First-principles data

Crystal	Symmetry	Case	Method	Result	measured
NaLiAl2S4 (sodium lithium aluminum sulfide)	Pc	-	r2SCANh	net magnetic moment μ 0.0 Bohr magnetons per atom	-
Ca-Pt-Sn compound Ca5Pt2Sn	I4/mcm	-	DFT (PBE)	calculated energy gap 0.0 eV	-
ordered Ba0.5Sr0.5I2	Pm	-	r2SCAN+rVV10	E_f -2.0 eV atom⁻¹	-
orthorhombic CsAgCl2	-	-	r2SCAN meta-GGA	average volume per atom 30 Å³/atom	volume 29.84 Å³/atom (diffraction)
RbMg8Se8Br	Amm2	-	r2SCANh	calculated lowest direct bandgap 3.89 eV; D_calc 3.32 g/cm³; energy relative to the most stable decomposition products 31 meV atom⁻¹	-
BaMn2O4	P21/m	-	a learned potential, on a structure that the potential relaxed and DFT didn't	volume of the MLFF-optimized structure without DFT optimization 12.38 Å³/atom; ΔE_f with both energy and relaxation from an ML potential instead of DFT -2.261 eV atom⁻¹; MLIP energy above competing phases (MLIP-relaxed structure, no DFT relaxation) 156 meV atom⁻¹	-
Ti-Zn-Al compound Ti3ZnAl6	Cmmm	spin-paired calculation	r2SCAN meta-GGA	average volume per atom 15 Å³/atom	-
VFe2B2 (vanadium iron boride)	Pmmn	-	DFT (PBE)	maximum local magnetic moment 2.48 μB; μ_0M_s 1.15 T; absolute DOS spin polarization at E_F 1 %; ferromagnetic stabilization energy relative to the lowest competing magnetic order 0.0 meV per magnetic atom	-
Eu2O2Se	P-3m1	-	r2SCAN meta-GGA	average volume per atom 19 Å³/atom	-
Rb2KYF6 (rubidium potassium yttrium fluoride)	R3	-	r2SCAN meta-GGA	calculated energy gap 7.0 eV	-
Ca3AsHCl2	P4/mmm	-	r2SCAN+rVV10	E_f -1.8 eV atom⁻¹	-
Ta-V-Ru compound TaVRu2	P4/mmm	-	DFT (PBE)	net magnetic moment μ 0.0 Bohr magnetons per atom	-
Mg-Ga compound Mg2Ga	P-62c	-	r2SCAN meta-GGA	D_calc 3.33 g/cm³; energy relative to the most stable decomposition products -4 meV atom⁻¹; E_coh 2.24 eV atom⁻¹; DOS at the Fermi level 0.31 per eV per atom	density 3.25 g/cm³ (single crystal, X-ray density)
HfZr2O6 (hafnium zirconium oxide)	Immm	-	r2SCANh	calculated energy gap 4.8 eV	-
LiCuO (lithium copper oxide)	I4/mmm	-	HSE06 hybrid DFT	E_f -1.3 eV atom⁻¹	formation enthalpy -391.9 kJ/mol (powder, 298 K, oxide melt drop solution calorimetry)
BaEu2PdO5	P4/mbm	-	r2SCAN meta-GGA	maximum local magnetic moment 6.01 μB	-
BeSiO3	Cc	-	r2SCAN meta-GGA	bulk modulus K 98 GPa	-
K2Co2O5	C2/c	-	r2SCAN+U	average volume per atom 16 Å³/atom	-
ZrSe2 (zirconium selenide)	Pnnm	-	DFT (PBE)	average volume per atom 26 Å³/atom	-
SrCaMg2Si2 (strontium calcium magnesium silicide)	Pmc21	-	r2SCAN meta-GGA	calculated energy gap 0.1 eV	-
BaNiS2 (barium nickel sulfide)	Cmcm	-	HSE06 hybrid DFT	calculated energy gap 1.6 eV	-
RbOH	P21/c	-	DFT (PBE)	D_calc 3.39 g/cm³; energy relative to the most stable decomposition products -171 meV atom⁻¹; E_coh 3.34 eV atom⁻¹	RbOH (P21/m): density 3.2 g/cm³ (298 K)
LiMo2S4F	P3m1	-	r2SCAN+rVV10	E_f -1.5 eV atom⁻¹	-
Bi2Pt2O7 (bismuth platinum oxide)	Fd-3m	-	r2SCAN+rVV10	average volume per atom 13 Å³/atom	volume 12.68 Å³/atom (diffraction)
Sr3Mn2N4 (strontium manganese nitride)	C2	-	r2SCAN+rVV10	average volume per atom 15 Å³/atom	-
Li2CaF4 (lithium calcium fluoride)	Cmcm	-	r2SCAN meta-GGA	net magnetic moment μ 0.0 Bohr magnetons per atom	-
GdScS3 (gadolinium scandium sulfide)	Pnma	-	r2SCAN meta-GGA	maximum local magnetic moment 6.97 μB; μ_0M_s 0.00 T; ferromagnetic stabilization energy relative to the lowest competing magnetic order 0.0 meV per magnetic atom	-
Li3DyS3 (lithium dysprosium sulfide)	P-31m	-	r2SCAN meta-GGA	average volume per atom 19 Å³/atom	-
Rb2HfF6 (rubidium hafnium fluoride)	I4/m	-	PBE0	E_f -3.6 eV atom⁻¹	-
6H-SrIrO3	C2/c	-	r2SCAN meta-GGA	E_f -1.8 eV atom⁻¹	-
K2ZnSiTe4	C222	-	r2SCAN meta-GGA	average volume per atom 32 Å³/atom	-
CsLuHf2O6 (cesium lutetium hafnium oxide)	Immm	gap: HSE06, wavelength: 589, thickness: 500	r2SCAN+rVV10	calculated Kane energy E_P of the lowest direct interband transition 0.90 eV	-